Computed values

At the optB88-vdW level, tetragonal GaBN2 (P-4m2, #115) shows a volume per atom of 8.7 A^3/atom.
According to DFT (LDA), orthorhombic Ni3Co2W2 (Cmmm, #65) (spins parallel) has a volume per atom of 11.6 A^3/atom.
As measured, unstrained Ru2B3 (P63/mmc) has a volume of 9.36 Å³/atom (diffraction). At the DFT (PBEsol) level, Ru2B3 (P63/mmc) (+1% biaxial strain in the (11-20) plane) shows a volume per atom of 9.3 A^3/atom.
At the PET-OMat-S (machine-learned potential) level, TiNbNiAl5 (P2) shows a volume per atom of 15.3 A^3/atom.
According to DFT (PBEsol), cubic Cu7Nb (Fm-3m, #225) (-1.6% biaxial strain in the (001) plane) (remark: doubtful: the cells may be in different spin or electronic states, so their differences needn't come from the stated change) has a volume per atom of 12.3 A^3/atom.
According to DFT (PBEsol), tetragonal NiRuTi2As2 (I-42d, #122) has a volume per atom of 15.6 A^3/atom.
At the hybrid DFT (HSE06) level, tetragonal ordered SrSe0.5Te0.5 (P4/nmm, #129) shows a volume per atom of 39.9 A^3/atom.
At the PET-OMAD-S (machine-learned potential) level, orthorhombic ordered TiMo0.5W0.5Ag3Al3 (Fmmm, #69) (+2.4% uniaxial strain along [010]) (remark: doubtful: it relaxed to a cell whose proportions differ from the given one's by over 8%) shows a volume per atom of 16.1 A^3/atom.
According to SG4, monoclinic ordered In0.8Al0.2As (Cm, #8) has a volume per atom of 26.9 A^3/atom.
At the DFT (r2SCAN) level, Ti6Al3C2N (P6322) shows a volume per atom of 13.6 A^3/atom.
According to Stillinger-Weber (force field), monoclinic ordered Cd0.25Hg0.75S (Pc, #7) has a volume per atom of 25.1 A^3/atom.
At the DFT (PBEsol) level, hexagonal Co6HfGe6 (P6/mmm, #191) shows a volume per atom of 12.7 A^3/atom.
At the DFT (PBEsol) level, tetragonal Zr3Ba4S10 (I4/mmm, #139) (+1.5% uniaxial strain along [110]) shows a volume per atom of 25.7 A^3/atom.
At the DFT (PBEsol) level, monoclinic Cu2SO3 (P21/c, #14) (-1.6% biaxial strain in the (010) plane) shows a volume per atom of 11.0 A^3/atom.
According to DFT (PBEsol), Zr2CuAsP (P3m1) (at 10 GPa) has a volume per atom of 15.8 A^3/atom.
At the DFT (PBEsol) level, LiLa2NbO6 (P21/c) (+0.5% uniaxial strain along [001]) shows a volume per atom of 12.7 A^3/atom.